Compound  Symmetry  expt.  Theory  ΔHf [eV atom⁻¹]
tetragonal YNi2B2C  I4/mmm  -  BEEF-vdW  -0.50
cubic KTaO3  -  formation enthalpy -1408 kJ/mol, or -2.919 eV/atom (perovskite, powder, calorimetry)  r2SCAN  -2.92
rock-salt CaSe  Fm-3m  formation enthalpy -368.4 kJ/mol  OFR2  -2.15
orthorhombic Ba8Sn4S15  Pca21  -  revPBE  -1.44
Na2SiO3  Cmc21  formation enthalpy -363 kcal/mol (298 K)  vdW-DF-cx  -2.41
cubic VN  -  formation enthalpy -218 kJ/mol, or -1.13 eV/atom (face centred cubic)  SCAN  -1.24
orthorhombic Ag2SO4  Fddd  formation enthalpy -170.5 kcal/mol (II, 298 K)  vdW-DF-cx  -0.86
TlSe-type TlInTe2  -  -  r2SCANh  -0.53
Zr5Pb3  P63/mcm  formation enthalpy -404.8 kJ/mol (high-temperature direct synthesis calorimetry)  PBE  -0.25
tetragonal Na3MoO4Cl  P4/nmm  -  HSE06+D3  -2.08
orthorhombic GdScS3  Pnma  -  optB88-vdW  -2.19
CdCl2-type CoCl2  -  formation enthalpy -313 kJ/mol (CdCl2 type)  PBEsol  -0.60
orthorhombic LuNiSi3  Cmmm  -  AM05  -0.75
orthorhombic KCN  Pmmn  KCN (Fm-3m): formation enthalpy -113 kJ/mol (298 K)  r2SCANh  -0.37
inverse spinel CuFe2O4  Imma  CuFe2O4 (α): formation enthalpy -967.97 kJ/mol (298 K)  r2SCAN  -1.40
ε-TeI4  -  TeI4 (phase not stated): formation enthalpy -42.16 kJ/mol (298.15 K, e.m.f.)  vdW-DF3-opt2  -0.09
orthorhombic BaI2  Pnma  formation enthalpy -605 kJ/mol (PbCl2 type)  PET-MAD (a learned potential that was trained on r2SCAN), at its own relaxed structure and not DFT's  -2.12
tetragonal NdB4  P4/mbm  formation enthalpy -266 kJ/mol (give or take 0.016, at 298 K)  r2SCAN+D4  -0.65
spinel ZnCr2S4  -  -  OFR2  -0.92
monoclinic Pb3BiV3O12  Cc  -  r2SCAN  -2.07
monoclinic LaPO4  P21/c  formation enthalpy -1912.5 kJ/mol (monoclinic, 298 K)  HSEsol  -3.27
B2 MgAg  Pm-3m  formation enthalpy -36.9 kJ/mol (at 273 K, by solution calorimetry)  r2SCAN0  -0.22
trigonal Na2SO3  P-3  formation enthalpy -1100.8 kJ/mol (298 K)  SCAN  -1.86
L12 Pd3Sn  Pm-3m  -  r2SCAN0  -0.65
orthorhombic Sm4GaSbS9  Aea2  -  PBE  -1.56
1T-TiTe2  -  formation enthalpy -50.9 kcal/mol  MS2  -0.75
α-GeSe  Pnma  formation enthalpy -50.3 kJ/mol, or -0.261 eV/atom (298.15 K, fluorine combustion calorimetry)  r2SCAN  -0.20
cubic Fe2MnGa  Fm-3m  -  B3LYP  -0.01
tetragonal EuVO4  I41/amd  -  PBE+U  -2.89
BiMn2O5  Pbam  -  r2SCAN+rVV10, corrected for spin-orbit coupling  -1.87
rhombohedral CrBr3  -  formation enthalpy -432.6 kJ/mol (298.15 K)  r2SCAN+U+rVV10  -1.00
tetragonal Eu2ZnGe2OS6  P-421m  -  r2SCAN  -1.42